Computed values

r2SCAN+rVV10 run on AlCr4Te8 (F-43m, cubic) finished: volume = 27.3 Å^3/atom
r2SCAN run on Ag2PdAlF6 (P-1) finished: volume = 12.8 Å^3/atom
r2SCAN run on La9In4 (I4/m, tetragonal) finished: volume = 34.0 Å^3/atom
r2SCAN run on CrPd14Bi (P4/mmm, tetragonal) finished: volume = 15.4 Å^3/atom
r2SCAN+rVV10 run on Ac2Ni2Se (R-3m, rhombohedral) finished: volume = 25.1 Å^3/atom
r2SCAN run on FrGa3 (I-4m2, tetragonal) finished: volume = 27.0 Å^3/atom
r2SCAN+rVV10 run on Ba2Pd4Bi3As (P-4m2, tetragonal) finished: volume = 24.8 Å^3/atom
r2SCAN+rVV10 run on Ag3PuCl6 (R-3, rhombohedral) finished: volume = 25.4 Å^3/atom
r2SCAN run on PdCuP (F-43m) finished: volume = 14.5 Å^3/atom
r2SCAN+rVV10 run on C11H10O2 (P21, monoclinic) finished: volume = 8.8 Å^3/atom [experimental value: volume 9.47 Å³/atom (290 K, diffraction)]
r2SCAN run on scandium digermanide (I41/amd, tetragonal) finished: volume = 18.4 Å^3/atom
r2SCAN run on PbY2Si2S8 (Cc) finished: volume = 22.9 Å^3/atom
r2SCAN run on BaSr2TcO6 (Pc, monoclinic) finished: volume = 15.1 Å^3/atom
r2SCAN run on Mn2MoAl (Fm-3m) finished: volume = 14.5 Å^3/atom
r2SCAN run on CsPaB2O6 (Pmn21, orthorhombic) finished: volume = 17.2 Å^3/atom
r2SCAN+U run on MnVO4 (Cm, monoclinic) finished: volume = 10.6 Å^3/atom
r2SCAN+U run on K3Np2O7 (P-1, triclinic) finished: volume = 16.8 Å^3/atom
r2SCAN+rVV10 run on tantala (C2/m, monoclinic) finished: volume = 13.7 Å^3/atom [experimental value: Ta2O5 (Pmmm): volume 12.73 Å³/atom (diffraction)]
r2SCAN run on ZrZn5 (Cmmm, orthorhombic) finished: volume = 15.6 Å^3/atom
r2SCAN+U run on V4O5F7 (P1, triclinic) finished: volume = 12.4 Å^3/atom
r2SCAN run on Ba2NiTe2F2 (P-4m2, tetragonal) finished: volume = 25.0 Å^3/atom
r2SCAN run on HfPtAuZn (F-43m, cubic) finished: volume = 16.9 Å^3/atom
r2SCAN run on La2Mg4PdAu (Amm2, orthorhombic) finished: volume = 24.3 Å^3/atom
r2SCAN+rVV10 run on C12H12CdCl2N4 (P-1) finished: volume = 10.4 Å^3/atom
r2SCAN run on Y4GaSe2S (P2/m, monoclinic) finished: volume = 23.9 Å^3/atom
r2SCAN run on La2CuIrO6 (P21/c, monoclinic) finished: volume = 12.6 Å^3/atom
r2SCAN+rVV10 run on RbLi2IBr2 (P21/m, monoclinic) finished: volume = 31.2 Å^3/atom
r2SCAN run on LaZnAsN (R3m, rhombohedral) finished: volume = 20.8 Å^3/atom
r2SCAN run on CsPaOsO6 (Imma, orthorhombic) finished: volume = 17.4 Å^3/atom
r2SCAN run on Ba7Pd2In2 (Cmmm, orthorhombic) finished: volume = 42.4 Å^3/atom
r2SCAN run on Mn5As (Cmmm, orthorhombic) finished: volume = 14.4 Å^3/atom
r2SCAN run on cesium lithium chromate (P21/c, monoclinic) finished: volume = 17.5 Å^3/atom